Rh5Mg in Cmmm, #65; HSE12; calculated band gap E_g: 0.00 eV
TlAlPAs in Cc, #9; DFT (PBEsol); lowest ω_opt(Γ) (< 0 if imaginary): 45.82 cm^-1
ordered Cs2CaMg0.5Zn0.5As2 in I-42m, #121; SOGGA; electron effective mass: 0.17 mₑ
MnPt5 in Cmmm, -2% biaxial strain in the (010) plane; HISS; magnetization M: 1.06 Bohr magnetons per atom
barium hexafluoroiridate(IV) (BaIrF6) in R-3m, #166; DFT-LDA; heat of formation: -2.89 eV/atom
CsNaMoCl6 in P312, #149, -1.2% (0001) biaxial strain; DFT (PBEsol) (remark: without LO-TO splitting); highest optical phonon frequency at Γ: 327 cm^-1
orthorhombic lanthanum orthotantalate, -2.4% (010) biaxial strain; DFT-LDA; calculated band gap E_g: 3.50 eV
hcp Au in P63/mmc, -0.5% uniaxial strain along [11-20]; DFT (PBEsol) (remark: without LO-TO splitting); highest optical phonon frequency at Γ: 145 cm^-1
PtTeClF in P-1; vdW-DF-cx; heat of formation: -0.93 eV/atom
Ta8Hg in I4/mmm, #139; r2SCAN+D3(BJ)-ATM+SOC; volume: 18.0 Å³ per atom
MgZnIn2F6 in Fm-3m; DFT (PBEsol); heat of formation: -2.35 eV/atom
SiGe4C in P3m1, #156, 4.5 GPa; HSE06 hybrid DFT; D(E) averaged from about 0.2 eV below to about 0.2 eV above E_F: 0.053 states/eV per atom
Cd2MgZn3Se6 in P1, #1; DFT-LDA; electron effective mass: 0.09 mₑ
GaAsO3 in R3m, #160; r2SCAN+D3(BJ)-ATM (remark: without LO-TO splitting); highest optical phonon frequency at Γ: 777 cm^-1
Ta2PtCu3 in R-3m, #166, at the lattice parameters of Ta2PtAl3; r2SCAN meta-GGA; average nearest-neighbour interatomic distance: 2.648 Å; mean distance d_avg of the 6 nearest atoms from the Cu site: 2.551 Å
Lu4O in Pm-3m; r2SCAN meta-GGA; volume: 22.0 Å³ per atom
Si5C3 in I-42m, #121, -1.5% uniaxial strain parallel to [001]; PBEsol on HSE06 bands + spin-orbit coupling (remark: doubtful); electron mobility averaged over all directions at 300 K: 2597 cm2/V·s; longitudinal electron mobility (parallel to stress, 300 K): 1546 cm2/V·s; average μ_e perpendicular to the stress direction at T = 300 K: 3122 cm2/V·s; directionally averaged hole mobility at 300 K: 238.0 cm2/V·s; hole mobility parallel to the applied stress at 300 K: 197.1 cm2/V·s; average hole mobility perpendicular to the stress at 300 K: 258.4 cm2/V·s
ZrNi2Hg3 in P6/mmm, #191; DFT-LDA; heat of formation: 0.16 eV/atom
Sr2IrPtIn4 in Amm2, #38; HSE06 hybrid DFT; lowest ω_opt(Γ) (< 0 if imaginary): 69.69 cm^-1
Mg6In2N in Fm-3m, #225; DFT (PBEsol); D(E) averaged from about 0.2 eV below to about 0.2 eV above E_F: 0.450 states/eV per atom
RhAsSe in P213; r2SCAN meta-GGA; bulk elastic modulus: 143 GPa
ordered Hg0.5Zn0.5Se0.75Te0.25 in R3m, #160; DFT (PBEsol); C44: 16.43 GPa; isotropic Poisson ratio (VRH): 0.344; polycrystalline longitudinal sound velocity: 3.362 km/s; shear sound speed (polycrystalline): 1.639 km/s; Debye temperature from elastic wave velocities: 182.8 K
PtPdZn in I4mm, #107; DFT (PBEsol); (ρλ)_avg over directions: 8.816 10⁻¹⁶ Ω m²; in-plane ρλ product: 8.074 10⁻¹⁶ Ω m²; ρλ figure of merit for c-axis transport: 10.80 10⁻¹⁶ Ω m²; isotropic Poisson ratio (VRH): 0.354; polycrystalline longitudinal sound velocity: 4.508 km/s; shear sound speed (polycrystalline): 2.140 km/s
Cu3Cd in Pm-3m, on the lattice of Au3Cd; r2SCAN meta-GGA; calculated band gap E_g: 0.00 eV
Rb2ScInBr6 in R-3, #148; r2SCAN meta-GGA; crystallographic density D_x: 3.660 g/cc; average nearest-neighbour interatomic distance: 2.878 Å; a-axis lattice constant: 8.275 Å; cell length c: 18.59 Å; mean distance d_avg of the 6 nearest atoms from the Rb site: 3.571 Å
Sr2PtPd in Fm-3m, #225, at the lattice parameters of Ca2PtPd; DFT-LDA (remark: doubtful); avg. Fermi velocity v_F: 3.315 10⁵ m/s
InSeS in P21/c, #14; ωB97X; calculated direct gap E_g,dir: 6.660 eV
hexagonal β-CuCNS, +0.5% (10-10) biaxial strain; SCAN0; calculated band gap E_g: 4.13 eV; vs observed: unstrained CuCNS (P63mc): band gap = 3.6 eV
SrRu2O6 in P-31m, #162, strained +2.25% in shear between [1-100] and [0001]; r2SCAN meta-GGA; average nearest-neighbour interatomic distance: 1.991 Å; minimum distance from Sr to its nearest neighbors: 2.502 Å; longest Sr–neighbour distance in the first coordination sphere: 2.570 Å
Ba4SSe3 in Cmmm, -1.2% biaxial strain in the (100) plane; PET-OMAD-S+D3(BJ) (machine-learned potential); volume: 32.6 Å³ per atom
Ba3Sr3S2Se4 in C2, #5; HSE12; calculated band gap E_g: 3.26 eV
TiZn2Si in P4/mmm, +1% biaxial strain in the (001) plane; HSEsol; lowest ω_opt(Γ) (< 0 if imaginary): 159.6 cm^-1